Calculated properties

| formula | symmetry | case | functional | remark | result | measured |
|---|---|---|---|---|---|---|
| Cs2NaBiCl6 | Fm-3m | - | LDA | - | calculated bandgap energy 3.6 eV | optical gap 3.1 eV (powder, diffuse reflectance) |
| rutile MnF2 | P42/mnm | - | AM05 | in its own antiferromagnetic order | magnetization M 0.0 μB/atom | - |
| TmFeO3 | Pnma | - | r²SCAN+U, with HSE06's ε∞ | - | static dielectric constant 24 | - |
| antifluorite Mg2Ge | Fm-3m, No. 225 | - | r²SCAN0 | - | formation enthalpy -0.4 eV per atom | formation enthalpy -120 kJ/mol, or -0.4 eV/atom (most negative of the published measurements) |
| CeIn3 | Pm-3m, No. 221 | - | r²SCAN+rVV10 | - | atomization energy per atom 3.61 eV per atom | - |
| IrS2 | Pnma | - | HSE06+D3 | - | calculated direct band gap 1.49 eV | optical gap 0.9 eV (298 K) |
| BaCuTeF | P4/nmm, No. 129 | - | PBE | - | formation enthalpy -1.9 eV per atom | - |
| Li2B4O7 | I41cd | - | HSE06 | - | elastic tensor component C33 42.2 GPa; elastic tensor component C44 58.0 GPa; elastic tensor component C66 58.8 GPa | C33 56.8 GPa (tetragonal (4mm), single crystal), C44 58.5 GPa (tetragonal (4mm), single crystal), C66 48.2 GPa (single crystal, 298 K, plate resonance) |
| jamesonite (Pb4FeSb6S14) | - | - | revPBE | it relaxed far from the starting structure | formation enthalpy -0.3 eV per atom | - |
| Heusler Rh2MnGe | Fm-3m, No. 225 | - | r²SCAN0 | - | magnetization M 1.3 μB/atom | saturation moment per atom 1.16 μB (L2_1 Heusler) |
| antifluorite K2Se | - | geometry: r2SCAN-rVV10 | QSGW | - | calculated direct band gap 5.21 eV | - |
| CaFe4Sb12 | Im-3, No. 204 | - | r2SCAN | - | atomization energy per atom 3.10 eV per atom | - |
| MnGeO3 | Pbca | - | PBE | - | atomic volume 13 Å3/atom | volume 12.20 Å³/atom (diffraction) |
| scheelite-type PbWO4 | I41/a | - | PBE | of the electrons alone, at long wavelengths | refractive index 2.17; optical birefringence 0.0638 | refractive index 2.269 (stolzite, at 589 nm), size of the birefringence 0.08 (stolzite, at 589 nm) |
| W5Si3-type Cr5Si3 | - | - | r²SCAN+D4 | - | unit-cell edge length a 9.133 angstrom; lattice parameter c 4.615 angstrom | a = 9.17, c = 4.636 Å (tetragonal, X-ray diffraction) |
| KY(TeO3)2 | Pnma, No. 62 | - | PBE | - | atomic volume 19 Å3/atom | volume 17.39 Å³/atom (298 K, diffraction) |